First-principles data

FeSbS in #14; rev-vdW-DF2; volume per atom: 16.5 Å³/atom [measured: volume 16.59 Å³/atom (diffraction)]
Ti7MnSr6Ba2O24(110) in #35; r²SCAN+U; surface energy: 1.18 J m⁻²
SnAl2O5 in #58; HSE06; theoretical direct band gap: 4.37 eV
Y2BaO4 in #62; G₀W₀@r²SCAN (with r²SCAN's spin-orbit coupling added); theoretical smallest direct gap from G0W0 with spin-orbit coupling: 5.48 eV; theoretical G0W0+SOC direct–fundamental gap difference: 0.00 eV
Mg2AgLaF8 in #139; HSE06; theoretical direct band gap: 5.18 eV
Al4Gd4O11 in #6; r²SCAN+rVV10; enthalpy of formation: -3.48 eV atom⁻¹
Sn4Al2O11 in #2; r²SCAN+rVV10; theoretical density: 5.56 g cm⁻³; energy relative to the most stable decomposition products: 138 meV per atom; cohesive energy Ec: 5.33 eV atom⁻¹
Zn2Rb2O3 in #12; vdW-DF3-opt2; theoretical density: 5.07 g cm⁻³; energy relative to the most stable decomposition products: 11 meV per atom
1T-HfSe2 in P-3m1, temperature: 300, doping: 20; r²SCAN with spin-orbit coupling; inertial (conductivity) effective mass at 300 K with 10²⁰ electrons/cm³: 0.54 m₀; maximum n-type power factor at 300 K (τ = 10 fs): 25.2 μW/(cm K²); doping-optimised n-type power factor along the most favourable axis at 300 K for a 10 fs scattering time: 37.8 μW/(cm K²); hole m*_cond at p = 10²⁰ cm⁻³ and 300 K: 0.49 m₀; (S²σ)_max for hole doping (CRTA, τ = 10 fs, T = 300 K): 8.4 μW/(cm K²); peak thermoelectric power factor (PF) for holes along the most favourable axis at 300 K with a constant relaxation time of 10 fs: 8.5 μW/(cm K²)
HfH2Te in #160, gap: HSE06, wavelength: 1550, thickness: 500; an independent-particle absorption spectrum (r²SCAN+rVV10, shifted to HSE06's gap); theoretical absorption onset offset E_onset − Eg: 0.53 eV; 1550 nm refractive index: 4.24; optical anisotropy Δn (1550 nm): 0.795
Y3O in R-3c; r²SCAN+rVV10; theoretical band gap: 0.00 eV
Pr2MnZrO6 in P21/c; r²SCAN+U (remark: 4f moments left out); magnetic moment per atom: 0.00 μB per atom
Sc3Se(010) in #63; r2SCAN; surface energy: 0.92 J m⁻²
Ba3SrZn2W2O12 in R3m; r²SCAN with the gap of HSE06, with independent particles; largest principal refractive index at 633 nm: 2.15
MoYC2(102) in #62; r2SCAN; surface energy: 1.80 J m⁻²
AuCu3-type Sn3La; r²SCAN+rVV10; enthalpy of formation: -0.61 eV atom⁻¹ [measured: formation enthalpy -243 kJ/mol (give or take 0.021, by direct calorimetry)]
TbKO2 in #166; r²SCANh, of the electrons alone, at long wavelengths; double refraction: 0.139; optical index n: 1.810
Ag3AsSe4 in Pmn21; an optimally tuned hybrid (PBE-based); short-range HFX fraction αSR (tuned): 27.1 %; second central moment of the Wannier function used in the tuning procedure: 2.47 Å²
MnNiLu2O6 in #14; Boltzmann equation in r²SCAN+U (remark: without scattering by spins); lattice thermal conductivity anisotropy κ_max/κ_min at 300 K (r2SCAN+U, BTE): 1.14; lowest directional κL at 300 K (r2SCAN+U, phonon BTE): 5.98 W/(m K); κl,avg at T = 300 K from r²SCAN+U: 6.43 W/(m K)
AlCuSeS in #24; an independent-particle absorption spectrum (r²SCAN, shifted to HSE06's gap); theoretical absorption onset offset E_onset − Eg: 0.17 eV; optical anisotropy Δn (589 nm): 0.005; 589 nm refractive index: 2.59
Y3IrGa3 in Cmcm, wavelength: 633, thickness: 10; r²SCAN, from the optical spectrum; intraband plasma frequency: 2.44 eV
ZrBa4N4 in #2; HSE06; magnetic moment per atom: 0.00 μB per atom
SrNi2P2O8 in #2; r²SCAN+U; theoretical density: 4.37 g cm⁻³; energy relative to the most stable decomposition products: -6 meV per atom
IrMoHf2 in #225; G₀W₀@r²SCAN; G0W0 electron lifetime at 2 eV: 11.1 fs; single-shot GW inelastic MFP of excited electrons at 2 eV: 5.1 nm; single-shot GW inelastic MFP of excited electrons at 5 eV: 1.4 nm; hot-hole lifetime at 2 eV (G0W0): 4.0 fs; hole IMFP at 2 eV (G0W0): 1.8 nm